DFT results

According to r²SCAN+U, VK₂F₆ (C2/m, No. 12) has a density of 3.17 g/cm³ and an energy above competing phases of -80 meV/atom. At the r²SCAN+U level, Mn₅Sr₅O₁₃ (P4/m, No. 83) shows a volume of 12.4 Å³/atom. Experiment gives it a volume of 12.29 Å³/atom (293 K, diffraction).